Calculated properties

| formula | symmetry | case | method | remark | highest Γ-point phonon frequency [1/cm] | observed |
|---|---|---|---|---|---|---|
| alpha-PbO | - | biaxially strained by +3% in the (110) plane | optB88-vdW | without LO-TO splitting | 395 | - |
| MgCaO2 | R-3m | -1.6% biaxial strain in the (0001) plane | r2SCAN meta-GGA | without LO-TO splitting | 544 | - |
| MoP2 | Cmc21 | +2% biaxial strain in the (100) plane | PET-MAD-S 1.6 (machine-learned potential) | without LO-TO splitting | 467 | - |
| Ni2AuCu | P4/mmm | - | DFT (PBEsol) | without LO-TO splitting | 255 | - |
| LaCuSi | P63/mmc | -4.5% uniaxial strain along [11-20] | r2SCAN meta-GGA | without LO-TO splitting | 308 | - |
| hexagonal ZrAuCu | P-6m2 | - | EAM (force field) | without LO-TO splitting | 167 | - |
| monoclinic W2TaVC2 | Cm | - | PET-OMat-S (machine-learned potential) | without LO-TO splitting | 728 | - |
| rhombohedral Sc2GeSe | R-3m | - | r2SCAN meta-GGA | without LO-TO splitting | 262 | - |
| monoclinic RbCuSeTe2 | C2/c | keeping the RbAuSeTe2 lattice | r2SCAN meta-GGA | without LO-TO splitting | 223 | - |
| tetragonal YPd2Ge2 | I4/mmm | ε_[100] = +1%, uniaxial | vdW-DF-C09 | without LO-TO splitting | 283 | - |
| monoclinic ordered PbCdS0.5Se1.5 | Pm | - | DFT (PBEsol) | without LO-TO splitting | 188 | - |
| RhBiSe | P213 | - | r2SCAN meta-GGA | without LO-TO splitting | 220 | - |
| Al5N2P2Sb | R3m | +2.25% uniaxial strain along [11-20], other dimensions held | DFT (PBEsol) | without LO-TO splitting | 692 | - |
| rhombohedral ordered GaAs0.8Sb0.2 | R3m | - | GFN1-xTB (tight binding) | without LO-TO splitting | 244 | - |
| monoclinic Ta2Se3 | P21/m | - | HSE06 hybrid DFT | without LO-TO splitting | 290 | - |
| tetragonal RuO2 | P42/mnm | biaxially strained by -2.25% in the (001) plane | DFT (PBEsol) | without LO-TO splitting | 773 | unstrained RuO2 (rutile, P42/mnm): highest zone-centre phonon 715 cm⁻¹ (B2g, highest of Raman-active modes only, Raman scattering) |
| orthorhombic Zn6STe5 | C222 | - | r2SCAN meta-GGA | without LO-TO splitting | 272 | - |
| trigonal ordered CuS0.25Se0.25Te0.5 | P3m1 | (10-10) in-plane biaxial strain of +3%, no out-of-plane cell relaxation | r2SCAN meta-GGA | without LO-TO splitting | 247 | - |
| Mg3STe2 | P-3m1 | - | r2SCAN meta-GGA | without LO-TO splitting | 307 | - |
| rhombohedral ordered BaTe0.25Se0.75 | R-3m | - | r2SCAN meta-GGA | without LO-TO splitting | 158 | - |
| cubic MgY3N | Pm-3m | biaxially strained by +1.5% in the (001) plane | HSE06 hybrid DFT | without LO-TO splitting | 342 | - |
| BaMg3S4 | P63/mmc | on the lattice of BaMg3Se4 | DFT (PBEsol) | without LO-TO splitting | 312 | - |
| orthorhombic CuIr3 | Cmmm | ε_[100] = -2.4%, uniaxial | PET-OMat-S (machine-learned potential) | without LO-TO splitting | 226 | - |
| rhombohedral BaBiO3 | R-3 | +1.6% uniaxial strain along [0001], other dimensions held | DFT (PBEsol) | without LO-TO splitting | 464 | unstrained BaBiO3 (monoclinic distorted perovskite, C2/m): highest zone-centre phonon 570 cm⁻¹ (Raman scattering) |